Within GGA-PBEsol, OsSi (Pm-3m) (+3% shear strain between [110] and [001]) is found to have a lowest optical phonon at the zone centre (negative if imaginary) of 211.3 cm⁻¹.
Within GGA-PBEsol, MgSiO3 (Cm) (at 2.5 GPa) is found to have a volume of 10 Å³ per atom. In experiments on MgSiO3 (Pbca) at ambient pressure, the volume is 10.40 Å³/atom (diffraction).
Within PET-OMAD-S (machine-learned potential), BaSrGa10 (P6/mmm) is found to have a formation energy of -0.3 eV per atom.
Within GGA-PBE, diamond (carbon) (-1% (001) biaxial strain) is found to have a volume of 6 Å³ per atom. In experiments on unstrained C (Fd-3m), the volume is 5.67 Å³/atom (diffraction).
Within GGA-PBEsol, InAl<sub>4</sub>P<sub>5</sub> (#160) (+1% strain along [0001], no Poisson relaxation) is found to have a mean distance to the nearest neighbour of 2.391 Å, a shortest distance from In to its first shell of neighbours of 2.482 Å and a longest distance from In to its first shell of neighbours of 2.554 Å.
Within vdW-DF-cx, layered perovskite dipotassium nickel tetrafluoride (+2.4% (001) biaxial strain) is found to have a magnetic moment of 0.3 μB per atom.
Within GGA-PBE, BaPI (#9) (+0.8% (010) biaxial strain) is found to have a volume of 37 Å³ per atom.
MgGeTi2O6 (R3) was studied in mBJ, where its calculated smallest direct gap equals 2.283 eV.
cadmium gallium sulfide (#227) was studied in HSE06@PBE, where its calculated smallest direct gap equals 2.566 eV. Measurements on CdGa2S4 (I-4) find a smallest direct gap of 3.44 eV (optical absorption).
Sc2O3 (R-3c) was studied in GGA-PBE, where its density equals 3.830 g/cm³, its mean distance to the nearest neighbour equals 2.079 Å, its lattice constant a equals 5.372 Å, its lattice constant c equals 14.35 Å and its mean distance from the Sc site to its 6 nearest neighbours equals 2.147 Å. As measured, Sc2O3 (cubic, Ia-3) has a density of 3.86 g/cm³ (293 K).
TiSi<sub>2</sub>O<sub>6</sub> (#21) (-0.75% (001) biaxial strain) was studied in GGA-PBE, where its electron effective mass equals 3.24 electron masses.
Within PET-MAD-S 1.6 (machine-learned potential), tiemannite (mercury(II) selenide) (P = 1 GPa) (remark: without LO-TO splitting) is found to have a highest zone-center phonon of 118 cm⁻¹. Experimentally, HgSe (F-43m) at ambient pressure has a highest zone-centre phonon of 133 cm⁻¹ (90 K, Raman scattering).
Al3P2As (Imm2) (+2.4% biaxial strain in the (001) plane) was studied in GW (G₀W₀@PBE), where its calculated smallest direct gap equals 2.358 eV.
Within GGA-PBEsol, CsRbZrCl6 (F-43m) is found to have a density of 3.235 g/cm³, a mean distance to the nearest neighbour of 2.718 Å, a lattice constant a of 10.24 Å and a mean distance from the Zr site to its 6 nearest neighbours of 2.460 Å.
Within r2SCAN meta-GGA, In<sub>2</sub>AsSb (#115) (-0.75% (100) biaxial strain) is found to have a volume of 32 Å³ per atom.
Within GW (G₀W₀@PBE), wurtzite gallium monoarsenide (#186) (P = 1 GPa) is found to have a calculated smallest direct gap of 0.952 eV. In the lab, GaAs (cubic, F-43m) at ambient pressure shows a band gap of 1.4 eV (298 K).
Cd4PTe2Br (Pmm2) (+0.8% uniaxial strain along [100]) was studied in GGA-PBE, where its longest distance from Te to its first shell of neighbours equals 2.973 Å and its mean transverse strain equals -0.292 %.
Within PBE+U, Sr2GdMn3O8 (P4/mmm) is found to have a lattice constant a of 3.914 Å and a lattice constant c of 11.81 Å.
Within GGA-PBE, CuGaSiO4 (#9) (+1% biaxial strain parallel to (001)) is found to have a calculated smallest direct gap of 1.059 eV.
Within PET-MAD-S 1.6 (machine-learned potential), Ge<sub>6</sub>S<sub>3</sub>SeTe<sub>2</sub> (#12) (remark: without LO-TO splitting) is found to have a highest zone-center phonon of 209 cm⁻¹.
In<sub>2</sub>ClI (#38) (+3.6% (001) biaxial strain) was studied in rVV10, where its lattice constant a equals 4.912 Å, its lattice constant b equals 4.858 Å, its lattice constant c equals 12.15 Å, its density equals 4.492 g/cm³, its mean distance to the nearest neighbour equals 3.017 Å and its shortest distance from In to its first shell of neighbours equals 2.810 Å.
Within GGA-PBE, AlB<sub>4</sub>N<sub>5</sub> (#160) (remark: doubtful: it includes the strain energy of another functional's geometry) is found to have a formation energy of -1.0 eV per atom.
zinc-blende AlP (F-43m) was studied in GGA-PBEsol, where its volume equals 21 Å³ per atom.
Within PET-OMat-S (machine-learned potential), YHg (#221) is found to have a volume of 26 Å³ per atom. Experiment gives it a volume of 24.92 Å³/atom (diffraction).
Within PET-OMat-S (machine-learned potential), In<sub>2</sub>Ga<sub>3</sub>AlAs<sub>6</sub> (#8) (-1% uniaxial deformation along [100]) is found to have an energy relative to the unstrained cell of 0.800 meV/atom and a uniaxial stress, positive in tension of -0.988 GPa.
Pr<sub>2</sub>Ni<sub>3</sub>Ge<sub>2</sub>Si<sub>3</sub> (#72) was studied in GGA-PBE, where its volume equals 17 Å³ per atom.
L10 platinum manganese (+3% (001) biaxial strain) was studied in RPBE (remark: doubtful: the run may have ended in a false, metastable or unconverged electronic or spin state), where its density of states within about 0.4 eV of the Fermi level equals 0.480 states/eV per atom and its largest spin moment on one atom equals 3.546 μB. When unstrained MnPt (P4/mmm) is measured, the ordered moment is 4.3 μB (powder, for Mn, 295 K, neutron diffraction).
Within PW91, lanarkite (Pb<sub>2</sub>SO<sub>5</sub>) is found to have a calculated band gap of 3.2 eV.
Within vdW-DF-cx, Mg<sub>2</sub>TiSiO<sub>6</sub> (#8) is found to have a calculated band gap of 2.0 eV.
PtHgSi (#216) was studied in SevenNet-l3i5 (machine-learned potential), where its formation energy equals 0.0 eV per atom.
Within PBEsol+SOC, LaZn (#221) is found to have a density of states within about 0.2 eV of the Fermi level of 1.013 states/eV per atom and a mean Fermi velocity of 4.240 10⁵ m/s.
NiSi2 (Fm-3m) was studied in GGA-PBEsol, where its volume equals 13 Å³ per atom. Experimentally, it has a volume of 13.17 Å³/atom (diffraction).